First-principles data

| Formula | Space group | Case | Theory | Remark | Result | experiment |
|---|---|---|---|---|---|---|
| monoclinic Hg4Si3GeSe4 | Cm, No. 8 | - | r²SCAN | doubtful: the cell and its end members may not have kept one structure | energy of mixing from HgGeSe and HgSiSe in the Pmn21 structure -0.241 meV/atom | - |
| BeCa3O4 | I-42m | - | GGA-PBEsol | - | mean electron effective mass 0.42 m_e | - |
| rhombohedral ZnBeS2 | R3m, No. 160 | - | MACE-MPA-0 (machine-learned potential) | - | volume 17 Å³/atom | - |
| Ga2AsSb | P4/nmm | on the lattice of In2AsSb | HSE | - | calculated band gap 0.0 eV | unstrained GaAs0.5Sb0.5 (alloy, F-43m): band gap = 0.81 eV |
| monoclinic Be4Li2NaKP4 | C2/m, No. 12 | - | HSE12 | - | calculated smallest direct gap 2.440 eV | - |
| orthorhombic Cs2SICl3Br2 | Fmm2, No. 42 | - | GGA-PBEsol | - | volume 33 Å³/atom | - |
| ilmenite-type NiMnO3 | - | (0001) in-plane biaxial strain of -3% | r²SCAN | - | net magnetic moment 0.2 μB/atom | unstrained NiMnO3 (R-3): saturation moment per atom = 0.152 μB (0 K) |
| CrB-type MnB | - | - | GGA-PBEsol | - | volume 8 Å³/atom | MnB (Pnma): volume = 8.59 Å³/atom (300 K, diffraction) |